DFT results

Crystal  Symmetry  measured  Theory  Remark  Highest-frequency Γ mode without LO–TO splitting [cm⁻¹]
ZnGeN2  R3m  ZnGeN2 (Pna21): highest zone-centre phonon 785.9 cm⁻¹ (single crystal, polarized micro-Raman)  vdW-DF-cx  without LO-TO splitting  753
TiSiC2  P63mc  -  PET-OMat-S (machine-learned potential)  without LO-TO splitting  765